crystal & space group & case & measured & method & remark & result \\
\hline
trigonal ordered GeI$_{0.5}$Br$_{1.5}$ & P$\bar{3}$m1 & - & - & r2SCAN+rVV10 & - & ρ 4.580 g/cm3; mean nearest-neighbour (NN) spacing 2.846 Å; length of lattice vector a 8.086 Å; unit-cell parameter c 6.555 Å; mean bond length at the I site for 3-fold coordination 2.982 Å; mean bond length at the Br site for 3-fold coordination 2.820 Å \\
monoclinic CaCdBi$_{2}$S$_{4}$Br$_{2}$ & C2/m & - & - & r2SCAN & - & hole effective mass (harmonic mean over directions) 1.001 m_0; highest Gamma-point phonon wavenumber of the calculated cell 306.0 cm^-1; energy of mixing ΔE$_{mix}$ (reference states: CaBiS$_{2}$Br and CdBiS$_{2}$Br, both in space group C2/m) -13.83 meV atom⁻¹ \\
trigonal rubidium zinc scandium bromide RbZnScBr$_{6}$ & P312 & - & - & PET-OMAD-S (machine-learned potential) & without LO-TO splitting & top zone-centre optical mode 261 cm^-1 \\
orthorhombic rubidium platinum sulfide Rb$_{2}$PtS$_{2}$ & Immm & in the unit cell of K$_{2}$PtS$_{2}$ & - & PBEsol & - & calculated direct band gap 1.903 eV \\
hexagonal ZnGa$_{3}$ intermetallic & P$\bar{6}$m2 & in the unit cell of ZnAl$_{3}$ & - & BEEF-vdW & - & in-plane ρλ product 5.230 10⁻¹⁶ Ω m²; out-of-plane (c-axis) ρλ product 7.092 10⁻¹⁶ Ω m² \\
ScHfTaO6 & P42nm & - & - & MACE-MPA-0+D3(BJ) (machine-learned potential) & - & arithmetic mean of the Voigt and Reuss shear moduli 96.66 GPa; E$_{Hill}$ 251.2 GPa; elastic stiffness constant C$_{11}$ 261.4 GPa; elastic stiffness constant C$_{12}$ 187.7 GPa; elastic stiffness constant C$_{13}$ 140.8 GPa; elastic stiffness constant C$_{33}$ 441.0 GPa \\
Cd2GeO4 & I-42m & - & - & GW (G₀W₀@HSE06) & - & calculated direct band gap 3.843 eV \\
monoclinic cadmium aluminum oxide CdAl$_{4}$O$_{7}$ & C2/c & - & - & HSE06 & - & atomic volume 12.2 A^3/atom \\
orthorhombic Hf$_{2}$PtPd intermetallic & Amm2 & - & - & HSE06 & - & E$_{f}$ -1.04 eV atom⁻¹ \\
orthorhombic strontium orthotitanate & Pbam & in the unit cell of Sr$_{2}$HfO$_{4}$ & - & r2SCAN & - & mean nearest-neighbour (NN) spacing 2.150 Å; mean bond length between the Ti site and its 6 nearest neighbours 2.069 Å \\
monoclinic ordered Mo$_{0.75}$W$_{0.25}$C & Cm & - & - & PBEsol & - & longitudinal wave speed c$_{L}$ in a polycrystal 5.755 km s⁻¹; polycrystalline shear wave velocity 2.915 km s⁻¹; Debye temperature from elastic wave velocities 439.5 K \\
hexagonal Cu$_{3}$Sn intermetallic & P6$_{3}$/mmc & +3% isotropic strain within the (11$\bar{2}$0) plane & - & HISS & - & density of states N(E) averaged over approximately E$_{F}$ ± 0.2 eV 0.180 states/eV per atom; energy relative to the unstrained structure 13.42 meV atom⁻¹; mean in-plane stress (negative in compression) 5.250 GPa \\
tetragonal Ti$_{4}$Cr intermetallic & I4/m & -1.5% isotropic strain within the (001) plane & - & HSE06 & - & softest optical mode frequency at q = 0 (negative if unstable) 59.92 cm^-1 \\
rhombohedral ordered Mg$_{0.4}$Cd$_{0.2}$Zn$_{0.4}$Te & R3m & - & - & r2SCAN & - & softest optical mode frequency at q = 0 (negative if unstable) 22.33 cm^-1; direction-averaged lattice contribution to the thermal conductivity at 300 K 5.018 W/(m K); κ$_{L}$ perpendicular to c at 300 K 5.787 W/(m K); directionally averaged lattice thermal conductivity at 300 K without isotope scattering 5.167 W/(m K) \\
triclinic RbMgAsBrCl$_{5}$ & P1 & - & - & LDA & - & effective mass of electrons 1.27 m_0 \\
tetragonal titanium platinum lead silicide Ti$_{4}$Pt$_{4}$PbSi$_{3}$ & I$\bar{4}$2m & - & - & PBEsol & - & elastic stiffness constant C$_{13}$ 135.1 GPa; elastic stiffness constant C$_{33}$ 233.2 GPa; elastic stiffness constant C$_{44}$ 83.60 GPa; ν$_{VRH}$ 0.322; longitudinal wave speed c$_{L}$ in a polycrystal 5.066 km s⁻¹; polycrystalline shear wave velocity 2.596 km s⁻¹ \\
cubic osmium palladium phosphide OsPdP & F$\bar{4}$3m & - & - & PET-OMat-S (machine-learned potential) & without LO-TO splitting & top zone-centre optical mode 314 cm^-1 \\
hexagonal TaRhCo intermetallic & P6$_{3}$/mmc & +1.5% isotropic strain within the (0001) plane & - & r2SCAN & - & atomic volume 13.9 A^3/atom \\
In4LaY & F-43m & - & - & r2SCAN & doubtful & atomic volume 26.2 A^3/atom \\
BiNaO₆Sc₂ & R3 & under 4 GPa pressure & - & HSE06 & - & calculated band-gap energy 3.58 eV \\
monoclinic GaSb$_{3}$Se$_{3}$Te$_{3}$ & Pm & in the unit cell of InSb$_{3}$Se$_{3}$Te$_{3}$ & - & PBE0 & - & calculated direct band gap 1.552 eV \\
IrIn6 & P4/mmm & -3% biaxial strain in the (001) plane, other dimensions held & - & r2SCAN & - & mean nearest-neighbour (NN) spacing 2.844 Å; shortest In–neighbor distance in the first coordination shell 2.722 Å; longest In bond length in the first coordination shell 3.296 Å \\
hexagonal magnesium germanium nitride & P6$_{3}$/mmc & in the unit cell of FeGeN$_{2}$ & - & PBEsol & without LO-TO splitting & top zone-centre optical mode 957 cm^-1 \\
hexagonal niobium cobalt phosphide NbCoP & P$\bar{6}$2m & - & - & r2SCAN & - & density of states N(E) averaged over approximately E$_{F}$ ± 0.2 eV 0.699 states/eV per atom \\
orthorhombic strontium trisulfide & Aea2 & - & - & r2SCAN & without LO-TO splitting & top zone-centre optical mode 483 cm^-1 \\
hexagonal palladium nickel phosphide PdNiP & P$\bar{6}$2m & - & - & SevenNet-l3i5 (machine-learned potential) & - & E$_{f}$ -0.48 eV atom⁻¹ \\
orthorhombic Ti$_{3}$Au$_{2}$NiInAl$_{2}$ & Amm2 & - & - & HSE06 & - & density of states N(E) averaged over approximately E$_{F}$ ± 0.2 eV 0.409 states/eV per atom \\
gamma-iron disilicide & - & +2.4% isotropic strain within the (001) plane & unstrained FeSi2 (P4/mmm): volume = 12.47 Å³/atom (diffraction) & WC & - & atomic volume 13.0 A^3/atom \\
orthorhombic AgTaPt$_{2}$ intermetallic & Pmm2 & - & - & EAM (force field) & without LO-TO splitting & top zone-centre optical mode 171 cm^-1 \\
monoclinic K$_{2}$YBiSeS$_{3}$ & Pm & - & - & PET-OMat-S (machine-learned potential) & - & polycrystalline shear wave velocity 2.420 km s⁻¹; Debye temperature from elastic wave velocities 263.4 K \\
TiAlC2 & P-6m2 & - & - & PET-OMat-S (machine-learned potential) & - & K$_{0}$ 173 GPa \\
CdBe2S2Se & Imm2 & -0.8% uniaxial strain along [100] & - & PBEsol & - & calculated direct band gap 1.556 eV \\